* Cu2ZnSnS3Se in C2: PBE0 calculated band gap 1.94 eV
* InAlS3 in P63/mmc, +0.5% uniaxial strain along [11-20]: DFT-LDA V/N 20.0 Å³ per atom
* PbZnSe2 in P3m1, P = 4 GPa: GGA-PBE effective mass of electrons 0.33 m0
* Pb2ZrTiO6 in R3m, biaxially strained by +1% in the (0001) plane, cell otherwise fixed: MACE-MPA-0+D3(BJ) (machine-learned potential) strain energy per atom 2.735 meV atom⁻¹, average in-plane stress (tensile positive) 3.125 GPa
* Cd2Bi in P6_3/mmc, P = 3 GPa: r2SCAN+SOC (remark: doubtful) density of electronic states g(E) within roughly 0.2 eV on either side of the Fermi level 0.466 states/eV per atom
* Cd2Zn6S7Se in Cm: PET-MAD-S 1.6 (machine-learned potential) V/N 21.4 Å³ per atom
* 2H-WSe2: GW (G0W0@PBE) calculated band gap 1.16 eV; vs observed: band gap = 1.2 eV (indirect)
* CdZnSeTe in Pmm2, +2% biaxial strain in the (001) plane: PET-MAD-S 1.6 (machine-learned potential) frequency of the lowest Γ-point optical mode (negative values denote imaginary frequencies) 53.40 cm-1
* Ag2S in Cmcm, biaxially strained by -2.4% in the (001) plane, cell otherwise fixed: HSE06@PBE calculated minimum direct energy gap 2.139 eV; vs observed: unstrained Ag2S (α, P21/c): band gap = 0.9 eV (bulk, approximate value)
* InAl3As2N2 in C2: GGA-PBEsol average N-site bond length (4 nearest neighbors) 2.004 Å
* GeBeSeTe in P-6m2: rev-vdW-DF2 crystal density 4.487 g/cc, average nearest-neighbor distance 2.437 Å, a-axis length 3.901 Å, c-axis length 16.19 Å, average Be-site bond length (3 nearest neighbors) 2.364 Å
* MgCuTe2 in P3m1: PET-OMat-S (machine-learned potential) frequency of the lowest Γ-point optical mode (negative values denote imaginary frequencies) 14.98 cm-1
* CaAgAs in P6_3/mmc, +3% strain applied along the [11-20] axis: SevenNet-l3i5 (machine-learned potential) V/N 23.1 Å³ per atom; vs observed: unstrained CaAgAs (P-62m): volume = 21.32 Å³/atom (diffraction)
* B4 MgO, +1.6% strain along [11-20], no Poisson relaxation: MACE-MPA-0 (machine-learned potential) strain energy per atom 1.909 meV atom⁻¹, stress along the uniaxial loading direction (positive for tension) 3.094 GPa
* SrCaPt10 in P6/mmm, lattice fixed to that of BaSrPt10: GGA-PBE density of electronic states g(E) within roughly 0.4 eV on either side of the Fermi level 0.757 states/eV per atom
* Li2CdSnGa2 in R3m: GGA-PBE frequency of the lowest Γ-point optical mode (negative values denote imaginary frequencies) 70.68 cm-1
* AgCu2Al3 in Fmm2: r²SCAN crystal density 5.932 g/cc, average nearest-neighbor distance 2.503 Å, a-axis length 4.727 Å, b lattice parameter 8.898 Å, c-axis length 8.411 Å, average Ag-site bond length (13 nearest neighbors) 2.884 Å
* LaLuTa2O8 in C2: MACE-MPA-0+D3(BJ) (machine-learned potential) Voigt–Reuss–Hill shear modulus 66.77 GPa, polycrystalline Young's modulus (Hill) 175.0 GPa, ν (Hill average) 0.310, isotropic aggregate VP 5.273 km s⁻¹, isotropic aggregate VS 2.765 km s⁻¹, Debye temperature from elastic constants 394.3 K
* Cd4HgSe5 in P6_3mc: r²SCAN crystal density 5.965 g/cc, average nearest-neighbor distance 2.661 Å, a-axis length 4.352 Å, c-axis length 35.48 Å
* In3NPAs in P3m1: GGA-PBE (remark: doubtful: it includes the strain energy of another functional's geometry) formation energy from the elements 0.08 eV atom⁻¹
* K2ClBr in R-3m, (0001)-plane biaxial strain: -0.5%: HSE06@PBE calculated minimum direct energy gap 5.707 eV
* Ag2Cd in Immm, (001)-plane biaxial strain: +1.2%: GGA-PBE a-axis length 3.084 Å, b lattice parameter 4.192 Å, c-axis length 8.867 Å, crystal density 9.507 g/cc, average nearest-neighbor distance 2.946 Å, minimum distance from Cd to its nearest neighbors 2.946 Å
* Ga2SeTe2, nanosheet: GGA-PBE (remark: doubtful) work function 5.03 eV
* NiLiSe2S2 in P2/m, on the lattice of NiCuSe2S2: r²SCAN density of electronic states g(E) within roughly 0.2 eV on either side of the Fermi level 0.481 states/eV per atom
* CdZnSn2O6 in R3: GGA-PBEsol (remark: doubtful) average high-frequency dielectric constant 4.931, polarization-averaged long-wavelength refractive index 2.220
* In6SbAs5 in P3m1: r²SCAN V/N 29.6 Å³ per atom
* MnSe in P4/nmm: rev-vdW-DF2 V/N 18.4 Å³ per atom; vs observed: MnSe (P63mc): volume = 24.70 Å³/atom (diffraction)
* sulvanite Cu3NbS4 in P-43m: GGA-PBEsol effective mass of electrons 1.20 m0
* B2PN, nanosheet, +3% in-plane biaxial strain: GGA-PBEsol frequency of the lowest Γ-point optical mode (negative values denote imaginary frequencies) 160.2 cm-1
* GeMo2SnTe6 in R3, (0001)-plane biaxial strain: -1.5%: rev-vdW-DF2 strain perpendicular to the (0001) plane 2.423 %
* CoPd in R-3m: DFT-LDA magnetic moment 1.03 Bohr magnetons per atom; vs observed: CoPd (phase not stated): saturation moment per atom = 1.16 μB
* In6Se5S, nanosheet, uniaxial Δa/a0 = +1%, with a the shortest lattice vector: GGA-PBEsol (remark: doubtful) EA 4.45 eV